At the r²SCAN level, Pd5AlSn (space group P4/mmm) shows a volume of 16 Å³/atom.

At the r²SCAN level, Ni3CuGa2 (space group P4/mmm) shows a volume of 12 Å³/atom.

At the r²SCAN level, LaCeCuS4 (space group P2_1/m) shows a volume of 22 Å³/atom.

According to r²SCAN, Ag2Mo3O9(SeO3) (space group P2_1/c) has a volume of 14 Å³/atom.

At the r²SCAN level, TaCoZn2 (space group P4mm) shows a volume of 14 Å³/atom.

At the r2SCAN+rVV10 level, CH5N5O6PbS (space group P-1) shows a volume of 11 Å³/atom.

At the r²SCAN level, Zr3Ni2Zn3 (space group P-62m) shows a volume of 17 Å³/atom.

At the r²SCAN level, Eu2RhTiO6 (space group C2/m) shows a volume of 12 Å³/atom.

At the r²SCAN level, La4AuN2 (space group Cmcm) shows a volume of 24 Å³/atom.

At the r²SCAN level, TiNbIn (space group C2/m) shows a volume of 19 Å³/atom.

According to r2SCAN+rVV10, MgMn3Se4 (space group Pmn2_1) has a volume of 25 Å³/atom.

At the r2SCAN+U level, KMn2O(HPO4)(PO4) (space group P21/m) shows a volume of 12 Å³/atom. Experiment gives it a volume of 12.00 Å³/atom (diffraction).

According to r²SCAN, Ni9Sn2Ge (space group P4/mmm) has a volume of 12 Å³/atom.

According to r2SCAN+rVV10, Ba4SbAsI2 (space group P2/m) has a volume of 43 Å³/atom.

According to r²SCAN, Sr2Mg3In (space group R-3m) has a volume of 30 Å³/atom.

At the r²SCAN level, Ti3Ni2Si3 (space group Cmcm) shows a volume of 14 Å³/atom.

At the r²SCAN level, Ho2OSeF2 (space group P6_3/m) shows a volume of 16 Å³/atom.

According to r²SCAN, CuAg2Zn3 (space group C2/m) has a volume of 15 Å³/atom.

According to r²SCAN, AgAu2Zn2 (space group C2/m) has a volume of 16 Å³/atom.

According to r²SCAN, Ba5In3Ga2Sn (space group P-6m2) has a volume of 34 Å³/atom.

According to r²SCAN, Sr2AlIrO6 (space group Fm-3m) has a volume of 11 Å³/atom.

At the r²SCAN level, Er2MgS4 (space group Fd-3m) shows a volume of 24 Å³/atom.

At the r2SCAN+rVV10 level, (NO)(SO3Cl) (space group P2_1/c) shows a volume of 15 Å³/atom.

According to r2SCAN+U, PbMnO3 (space group Pm-3m) has a volume of 11 Å³/atom.